Simulation summary

Q: What does vdW-DF give for OSn (No. 29)?
A: The atomic volume is 23.7 Å^3/atom.
Experiment gives OSn (P4/nmm) a volume of 17.48 Å³/atom (diffraction).

Task: estimate the r2SCAN result for Li substituting for Ag in AgCu3 (R-3m) (12.5% Li).
Answer: a-axis lattice constant 2.648 Å, unit cell dimension c 50.99 Å, mean dopant-site bond length (CN = 12) 2.737 Å and ΔV$_{atom}$/V$_{atom}$ -1.391 %

Task: estimate the MACE-MPA-0 (machine-learned potential) result for a (010)-oriented BMnSi surface (No. 11) (5.7 Å slab).
Answer: surface energy σ 1.71 J/m2

Q: What does r2SCAN give for Pt$_3$Ti$_2$ (No. 69)?
A: The atomic volume is 15.7 Å^3/atom.

Q: What does PBEsol give for the point defect Bi$_{\mathrm{S}}$ in chalcopyrite CuGaS$_2$ (substituted fraction x = 1/16) (remark: doubtful)?
A: The total spin magnetic moment of the cell is 0.103 Bohr magnetons and the maximum local spin moment is 0.019 Bohr magnetons.

Task: estimate the r2SCAN result for a (111)-oriented L12 Al$_3$U surface (9.7 Å slab) (remark: not the ground state).
Answer: magnetization M 0.69 Bohr magnetons per atom

Task: estimate the PBEsol result for the point defect Pb$_{\mathrm{Ga}}$ in CoGaSn (No. 216) (substituted fraction x = 1/8).
Answer: substitution energy 1.23 eV

Q: What does PBEsol+U give for P substituting for O (2-fold site) in α-V2O5 (Pmmn) (5% P)?
A: The total spin magnetic moment of the cell is 3 Bohr magnetons and the maximum local spin moment is 1.189 Bohr magnetons.

Task: estimate the r2SCAN result for the (10-10) surface of LaScNi2Ga2 (P-3m1) (14.7 Å film) (remark: doubtful: the cells may differ in a second way, such as a distortion that only some of them made, so their differences needn't come from the stated change).
Answer: vacuum work function 3.60 eV

Q: What does HSE06 give for a (11$\bar{2}$0)-oriented CrKS$_2$ surface (No. 164) (7.2 Å slab)?
A: The IP is 4.25 eV.

Q: What does PBEsol give for a (001)-oriented Fe$_2$Pt surface (No. 141) (16.9 Å slab) (remark: doubtful)?
A: The spin polarization near the Fermi level is -49.20 %.

Q: What does MACE-MPA-0 (machine-learned potential) give for C substituting for B in a sheet of BSe (1 in 32)?
A: The substitution energy is 2.00 eV.

Q: What does r2SCAN give for Al substituting for Ge in Ni5CuGe2 (Pbam) (1 in 8)?
A: The density of states N(E) averaged over approximately E$_F$ ± 0.4 eV is 0.458 states/eV per atom.

Q: What does HSE06 give for a (110)-oriented CrMo surface (No. 221) (6.3 Å slab)?
A: The calculated energy band gap is 0.00 eV.

Q: What does PBEsol give for Ge$_6$MoZr$_2$ (No. 21) (remark: without LO-TO splitting)?
A: The maximum zone-center phonon frequency (no LO-TO splitting) is 264 cm⁻¹.

Q: What does optB88-vdW give for a sheet of PtSe$_4$Te (No. 2) (1-layer-thick film) (remark: doubtful)?
A: The electron effective mass is 0.55 m0.

Task: estimate the PBEsol result for the point defect C$_{\mathrm{N}}$ (next to 5 Hf and 1 Ti) in Hf$_2$N$_3$Ti (No. 11) (substituted fraction x = 1/12) (remark: doubtful: two programs disagree under PBEsol).
Answer: substitution energy 1.55 eV

Q: What does r2SCAN+rVV10 give for the point defect Mn$_{\mathrm{Cr}}$ (3-fold site) in C$_6$Cr$_{23}$ (No. 225) (substituted fraction x = 1/23)?
A: The density of states N(E) averaged over approximately E$_F$ ± 0.4 eV is 0.802 states/eV per atom.

Task: estimate the r2SCAN result for the point defect In$_{\mathrm{Sn}}$ in BrCl$_3$Cs$_2$Sn (No. 107) (substituted fraction x = 1/5).
Answer: a-axis lattice constant 5.524 Å, unit cell dimension c 17.76 Å, mean dopant-site bond length (CN = 6) 2.747 Å and ΔV$_{atom}$/V$_{atom}$ -1.138 %

Q: What does HISS give for Ge$_2$Ni$_3$Sr (No. 194)?
A: The calculated energy band gap is 0.00 eV.

Task: estimate the r2SCAN+D3(BJ)+SOC result for the (001) surface of Ca2Ir2GaAl (C2/c) (4.2 Å film) (remark: doubtful).
Answer: density of states N(E) averaged over approximately E$_F$ ± 0.2 eV 0.387 states/eV per atom

Q: What does MS1 give for a (010)-oriented N$_2$ScTi$_2$ surface (No. 71) (6.2 Å slab)?
A: The vacuum work function is 2.97 eV.

Q: What does rev-vdW-DF2 give for the point defect Au$_{\mathrm{Pt}}$ in 1T-PtSe$_2$ (No. 164) (substituted fraction x = 1/9)?
A: The substitution energy is 1.29 eV.

Q: What does r2SCAN+SOC give for a (101)-oriented Sn$_2$Ta surface (No. 140) (10.8 Å slab)?
A: The vacuum work function is 4.36 eV.